[HSE06] tetragonal Cs2InBiCl6 [P4/mmm], cell parameters taken from Cs2AuBiCl6: computed band gap Eg = 0.0 eV
[LDA] CrCl3, nanosheet: computed band gap Eg = 1.5 eV
[LDA] tetragonal TiMn4Al8 [I4/mmm]: computed band gap Eg = 0.0 eV
[LDA (VWN)] hexagonal Ni4GePt [P-6m2]: computed band gap Eg = 0.0 eV
[PBEsol] layered perovskite Sr2MoO4 [I4/mmm], -1.5% biaxial strain in the (001) plane: computed band gap Eg = 0.0 eV; vs experimental value: unstrained Sr2MoO4 (I4/mmm): band gap 0 eV (a metal, no gap)
[HSE06@PBE] tetragonal BaBiS2F [P4/nmm], cell parameters taken from SrBiS2F: computed band gap Eg = 1.1 eV
[HSE06] SnP2S6, nanosheet: computed band gap Eg = 2.3 eV
[HSE06@PBE] hexagonal MoSeS [P-6m2], (0001) biaxial strain, ε = +0.75%: computed band gap Eg = 0.9 eV; vs experimental value: MoSeS (Janus 1H monolayer, P3m1): optical gap 1.75 eV (monolayer, 77 K, photoluminescence)